DFT (PBEsol) predicts that InBi [P4/nmm, tetragonal] ((100) biaxial strain, ε = +1.5%) has a lattice constant c of 4.984 Å, a density of 9.041 g/cm³, a mean distance to the nearest neighbour of 3.110 Å, a shortest distance from In to its first shell of neighbours of 3.110 Å, a longest distance from In to its first shell of neighbours of 3.954 Å and a strain normal to the (100) plane of -1.446 %. In experiments on unstrained InBi (PH4I type (B10), P4/nmm), a = 5, c = 4.77 Å. r2SCAN meta-GGA gives Pd4Ag [R-3m] (+1% uniaxial strain along [11-20]) a lattice constant c of 34.35 Å, a density of 11.49 g/cm³, a mean distance to the nearest neighbour of 2.772 Å, a shortest distance from Pd to its first shell of neighbours of 2.769 Å, a longest distance from Pd to its first shell of neighbours of 2.840 Å and a mean transverse strain of -0.366 %. r2SCAN meta-GGA gives Pb4SnSe3Te2 [R3m, rhombohedral] ((11-20) biaxial strain, ε = -1.5%) a lattice constant c of 53.65 Å, a density of 7.836 g/cm³, a mean distance to the nearest neighbour of 3.076 Å, a shortest distance from Sn to its first shell of neighbours of 2.989 Å, a longest distance from Sn to its first shell of neighbours of 3.054 Å and a strain normal to the (11-20) plane of 1.087 %. r2SCAN meta-GGA predicts that ScFe5 [P6/mmm] (remark: doubtful) has a lattice constant c of 3.974 Å. r2SCAN meta-GGA gives BaLa2Hg4 [Immm] (remark: doubtful) a lattice constant c of 21.40 Å. r2SCAN meta-GGA gives Hf2GaN [R-3m] (-0.5% uniaxial strain along [11-20]) a lattice constant c of 20.76 Å, a density of 12.01 g/cm³, a mean distance to the nearest neighbour of 2.389 Å, a shortest distance from N to its first shell of neighbours of 2.231 Å, a longest distance from N to its first shell of neighbours of 2.237 Å and a mean transverse strain of 0.132 %. DFT (PBEsol) gives Pu [I4/mmm, tetragonal] a lattice constant c of 4.927 Å and a density of 21.16 g/cm³. Experiment gives Pu (P21/m) a density of 19.84 g/cm³ (293 K). HSE06 hybrid DFT gives 3R-LaCuO2 ((11-20) biaxial strain, ε = -1.5%) a lattice constant c of 16.78 Å, a density of 5.476 g/cm³, a mean distance to the nearest neighbour of 1.948 Å, a shortest distance from Cu to its first shell of neighbours of 1.793 Å, a longest distance from Cu to its first shell of neighbours of 1.793 Å and a strain normal to the (11-20) plane of 1.327 %. In experiments on unstrained LaCuO2 (delafossite, R-3m), a = 3.833, c = 17.092 Å. DFT (PBEsol) gives Hf2FeIn [P4/mmm, tetragonal] (remark: doubtful) a lattice constant c of 7.468 Å. r2SCAN meta-GGA gives Ca4Se3 [R-3m, rhombohedral] ((11-20) biaxial strain, ε = +0.5%) a lattice constant c of 41.02 Å, a density of 3.213 g/cm³, a mean distance to the nearest neighbour of 2.960 Å, a shortest distance from Se to its first shell of neighbours of 2.958 Å, a longest distance from Se to its first shell of neighbours of 2.978 Å and a strain normal to the (11-20) plane of -0.289 %. r²SCAN+rVV10 gives ZnSnSSe [P63mc] (remark: doubtful: two programs disagree under rev-vdW-DF2) a lattice constant c of 15.67 Å. r2SCAN meta-GGA predicts that Pd4Ni [R-3m, rhombohedral] (NM calculation) (remark: doubtful: two programs disagree under PBEsol) has a lattice constant c of 32.58 Å. r2SCAN meta-GGA gives NbTe4 [P4/mcc, tetragonal] ((100) biaxial strain, ε = -1.5%) a lattice constant c of 6.835 Å, a density of 6.784 g/cm³, a mean distance to the nearest neighbour of 2.887 Å, a shortest distance from Te to its first shell of neighbours of 2.880 Å, a longest distance from Te to its first shell of neighbours of 2.976 Å and a strain normal to the (100) plane of 0.747 %. As measured, unstrained NbTe4 (P4/mcc) has a = 6.502, c = 6.836 Å (295 K, powder XRD). r²SCAN+D3(BJ) gives C23H25NO4 [P-1] (at 2 GPa) a lattice constant c of 10.70 Å, a density of 1.457 g/cm³, a mean distance to the nearest neighbour of 1.145 Å, a shortest distance from H to its first shell of neighbours of 1.028 Å, a longest distance from H to its first shell of neighbours of 1.091 Å and a change in volume of -11.65 %. HSE06 hybrid DFT predicts that chalcopyrite ZnGeAs2 (under uniaxial strain of +2.4% in the [100] direction) has a lattice constant c of 11.13 Å, a density of 5.210 g/cm³, a mean distance to the nearest neighbour of 2.453 Å, a shortest distance from As to its first shell of neighbours of 2.443 Å, a longest distance from As to its first shell of neighbours of 2.479 Å and a mean transverse strain of -0.695 %. Experimentally, unstrained ZnGeAs2 (chalcopyrite, I-42d) has a = 5.67, c = 11.14 Å and a density of 5.32 g/cm³. r²SCAN+D3(BJ) predicts that C2H10N2O5 [P21212] (at 4 GPa) (remark: doubtful: two programs disagree under rVV10) has a lattice constant c of 3.311 Å. As measured, C2H10N2O5 (P21212) has a = 8.027, b = 10.298, c = 3.816 Å (diffraction, on the paper's own axes). r2SCAN meta-GGA gives Ca3Ga2O6 [I4/mmm, tetragonal] (under uniaxial strain of +2% in the [100] direction) a lattice constant c of 19.05 Å, a density of 4.345 g/cm³, a mean distance to the nearest neighbour of 2.008 Å, a shortest distance from O to its first shell of neighbours of 1.860 Å, a longest distance from O to its first shell of neighbours of 1.953 Å and a mean transverse strain of -0.867 %. r²SCAN+D3(BJ) predicts that CuAg2PCl6 [R3, rhombohedral] (remark: doubtful) has a lattice constant c of 22.59 Å. r2SCAN meta-GGA predicts that BaAg2Ge2 [I4/mmm, tetragonal] (under uniaxial strain of +1.6% in the [100] direction) has a lattice constant c of 10.64 Å, a density of 7.155 g/cm³, a mean distance to the nearest neighbour of 2.789 Å, a shortest distance from Ge to its first shell of neighbours of 2.505 Å, a longest distance from Ge to its first shell of neighbours of 2.741 Å and a mean transverse strain of -0.404 %. As measured, unstrained BaAg2Ge2 (I4/mmm) has a = 4.58, c = 10.69 Å (diffraction). r2SCAN meta-GGA gives CoAg4Cu3 [P3m1] (-0.75% biaxial strain in the (10-10) plane) a lattice constant c of 17.65 Å, a density of 9.773 g/cm³, a mean distance to the nearest neighbour of 2.654 Å, a shortest distance from Co to its first shell of neighbours of 2.729 Å, a longest distance from Co to its first shell of neighbours of 2.763 Å and a strain normal to the (10-10) plane of 0.916 %. r2SCAN meta-GGA predicts that Rb2K2CdBi2 [R-3m, rhombohedral] ((10-10) biaxial strain, ε = -1%) has a lattice constant c of 29.80 Å, a density of 3.798 g/cm³, a mean distance to the nearest neighbour of 3.266 Å, a shortest distance from Cd to its first shell of neighbours of 2.734 Å, a longest distance from Cd to its first shell of neighbours of 2.734 Å and a strain normal to the (10-10) plane of 0.550 %. r2SCAN meta-GGA gives V2GaC [P63/mmc] (-0.5% uniaxial strain along [1-100]) a lattice constant c of 12.81 Å, a density of 6.489 g/cm³, a mean distance to the nearest neighbour of 2.177 Å, a shortest distance from Ga to its first shell of neighbours of 2.691 Å, a longest distance from Ga to its first shell of neighbours of 2.919 Å and a mean transverse strain of 0.111 %. In the lab, unstrained V2GaC (MAX phase, P63/mmc) shows a = 2.93, c = 12.84 Å. In the lab, unstrained V2GaC (P63/mmc) shows a density of 6.39 g/cm³ (theoretical density from lattice parameters). DFT (PBEsol) gives Cd6InSb [I4/mmm, tetragonal] (remark: doubtful) a lattice constant c of 11.57 Å. r2SCAN meta-GGA predicts that Hf5N4 [I4/m] (-3.6% biaxial strain in the (110) plane) has a lattice constant c of 4.394 Å, a density of 14.35 g/cm³, a mean distance to the nearest neighbour of 2.180 Å, a shortest distance from N to its first shell of neighbours of 2.158 Å, a longest distance from N to its first shell of neighbours of 2.300 Å and a strain normal to the (110) plane of 2.988 %. DFT (PBEsol) gives AgMnTe2 [R3m] (remark: not the ground state; doubtful) a lattice constant c of 21.46 Å. HSE06 hybrid DFT predicts that ScZn3AlO6 [R3m, rhombohedral] ((11-20) biaxial strain, ε = -0.75%) has a lattice constant c of 40.92 Å, a density of 4.908 g/cm³, a mean distance to the nearest neighbour of 1.943 Å, a shortest distance from O to its first shell of neighbours of 1.860 Å, a longest distance from O to its first shell of neighbours of 2.132 Å and a strain normal to the (11-20) plane of 0.729 %. DFT (PBEsol) gives PuB2C [R-3m, rhombohedral] ((10-10) biaxial strain, ε = +4.5%) a lattice constant c of 11.09 Å, a density of 9.880 g/cm³, a mean distance to the nearest neighbour of 1.751 Å, a shortest distance from B to its first shell of neighbours of 1.486 Å, a longest distance from B to its first shell of neighbours of 1.524 Å and a strain normal to the (10-10) plane of -1.789 %. As measured, unstrained PuB2C (ThB2C-type rhombohedral, R-3m) has a = 6.509, c = 10.818 Å (single crystal, 295 K, hexagonal setting, single-crystal X-ray diffraction). r2SCAN meta-GGA gives CaCuAsF [P4/nmm, tetragonal] (under uniaxial strain of -0.5% in the [100] direction) a lattice constant c of 9.103 Å, a density of 5.028 g/cm³, a mean distance to the nearest neighbour of 2.380 Å, a shortest distance from Ca to its first shell of neighbours of 2.313 Å, a longest distance from Ca to its first shell of neighbours of 2.320 Å and a mean transverse strain of 0.185 %. r2SCAN meta-GGA predicts that Ti4W5 [P-3m1, trigonal] ((10-10) biaxial strain, ε = -1%) has a lattice constant c of 7.986 Å, a density of 12.93 g/cm³, a mean distance to the nearest neighbour of 2.589 Å, a shortest distance from Ti to its first shell of neighbours of 2.577 Å, a longest distance from Ti to its first shell of neighbours of 3.192 Å and a strain normal to the (10-10) plane of 0.976 %. r2SCAN meta-GGA predicts that rhombohedral Bi ((10-10) biaxial strain, ε = +1%) has a lattice constant c of 12.48 Å, a density of 9.346 g/cm³, a mean distance to the nearest neighbour of 3.067 Å, a shortest distance from Bi to its first shell of neighbours of 3.067 Å, a longest distance from Bi to its first shell of neighbours of 3.660 Å and a strain normal to the (10-10) plane of -0.789 %. In experiments on unstrained Bi (R-3m), a = 4.55, c = 11.85 Å. In experiments on unstrained Bi (native bismuth, R-3m), the density is 9.8 g/cm³. DFT (PBEsol) predicts that RbAgBr3 [I4/m, tetragonal] (under uniaxial strain of +1% in the [100] direction) has a lattice constant c of 10.62 Å, a density of 4.795 g/cm³, a mean distance to the nearest neighbour of 2.811 Å, a shortest distance from Rb to its first shell of neighbours of 3.703 Å, a longest distance from Rb to its first shell of neighbours of 3.812 Å and a mean transverse strain of -0.397 %. HSE06 hybrid DFT predicts that AgAuGa2Se4 [I-4, tetragonal] (under uniaxial strain of +1.5% in the [100] direction) has a lattice constant c of 11.10 Å, a density of 6.341 g/cm³, a mean distance to the nearest neighbour of 2.482 Å, a shortest distance from Ag to its first shell of neighbours of 2.655 Å, a longest distance from Ag to its first shell of neighbours of 2.656 Å and a mean transverse strain of -0.598 %.